Calculated properties

Compound, Symmetry, Functional, Theoretical Eg [eV], experimental value
A15 Ta3Sb, -, PBEsol, 0.00, "band gap = 0 eV (a metal, no gap)"
tetragonal Cu3In3Se2S4, No. 115, HSE06, 0.95, -
VSi2N4, P63/mmc, HSE06, 0.35, -
orthorhombic Zr3NiO, No. 63, r2SCAN, 0.00, -
tetragonal Ba2OsIr3B4, No. 115, r2SCAN, 0.00, -
hexagonal Y3N2Te, No. 194, r2SCAN, 0.00, -
rhombohedral Ca2Mg2(CN2)N2, No. 166, GW (G₀W₀@r2SCAN), 4.67, -
monoclinic BaPbLa2Ga2O8, No. 4, HSE06, 5.02, -
orthorhombic CuNbMoTe4, No. 57, HSE06, 0.59, -
rhombohedral Li2MgSe2, No. 160, r2SCAN+rVV10, 2.41, -
rhombohedral TiVO3, No. 161, HSE06, 1.04, -
triclinic BaTiO(BO3)F, No. 1, r2SCAN, 3.79, -
monoclinic BaBiO3, No. 12, HSEsol, 0.93, -
monoclinic Ba4SrFeW2O12, No. 12, r2SCAN+U, 1.99, -
MgNb2Ru4Sn, R-3m, HSE06, 0.22, -
NaMg5CdInO8, P-1, HSE06, 3.51, -